Computed values

PBEsol+D3 gives Ga3P2As (space group No. 156) an electron effective mass m* of 0.09 m_e.
SevenNet-l3i5 (machine-learned potential) predicts that K2SeO (space group No. 186) (remark: doubtful: it relaxed to a cell whose proportions differ from the given one's by over 8%; without LO-TO splitting) has a maximum zone-center phonon frequency (no LO-TO splitting) of 649 cm⁻¹.
optB88-vdW predicts that HfTiSi3Ge (space group No. 8) (remark: doubtful: it includes the strain energy of another functional's geometry) has a formation energy from the elements of -0.40 eV/atom.
MS2 gives Mn3FeP4 (manganese iron phosphide) (space group No. 6) (remark: doubtful: it includes the strain energy of another functional's geometry) a formation energy from the elements of -0.55 eV/atom.
PBEsol predicts that InAlO3 (space group R32) (+2.25% uniaxial strain along [1-100], other dimensions held) has a mean nearest-neighbour (NN) spacing of 1.981 Å, a minimum first-shell distance around O of 1.925 Å and a longest O–neighbour distance in the first coordination sphere of 2.102 Å.
r2SCAN gives cubic PTO (space group No. 221) (remark: doubtful) an electron effective mass m* of 0.71 m_e.
PBEsol predicts that the Rh-Cu-Sn compound Rh3Cu3Sn2 (space group No. 166) has a density of electronic states g(E) within roughly 0.2 eV on either side of the Fermi level of 0.659 states/eV per atom.
PBE predicts that β-Zn2V2O7 (space group C2/m) has a mean atomic volume of 13.1 A^3/atom. Measurements on it find a volume of 12.71 Å³/atom (diffraction).
PBE gives the V-Pt-Pd compound V6PtPd (space group No. 123) (under biaxial strain of +1% in the (001) plane, other dimensions fixed) a mean nearest-neighbour (NN) spacing of 2.645 Å, a minimum first-shell distance around Pd of 2.646 Å and a longest Pd–neighbour distance in the first coordination sphere of 3.217 Å.
r2SCAN predicts that HfZrO4 (space group I41/a) has a calculated E_gap of 4.84 eV.
HSEsol predicts that a sheet of Ga2Sb2S3Te3 (remark: doubtful) has an ionization energy of 5.39 eV.
PBEsol gives Sn2Si3C4Ge (space group R3m) a density of electronic states g(E) within roughly 0.2 eV on either side of the Fermi level of 0.106 states/eV per atom.
PBE gives CrB-type yttrium monosilicide (remark: doubtful: it includes the strain energy of another functional's geometry) a formation energy from the elements of -0.86 eV/atom. Measurements on YSi (Cmcm) find a formation enthalpy of -135 kJ/mol (298 K).
PBE predicts that ZrGeSi2O8 (space group No. 6) has an electron effective mass m* of 0.62 m_e.
HSE06@PBE predicts that pyrochlore cadmium pyrotantalate (-3% (001) biaxial strain) has a calculated minimum vertical band gap of 4.081 eV.
PBEsol predicts that monoclinic tungsten diphosphide (under biaxial strain of +1% in the (010) plane, other dimensions fixed) has a mean nearest-neighbour (NN) spacing of 2.399 Å, a minimum first-shell distance around W of 2.479 Å and a longest W–neighbour distance in the first coordination sphere of 3.151 Å.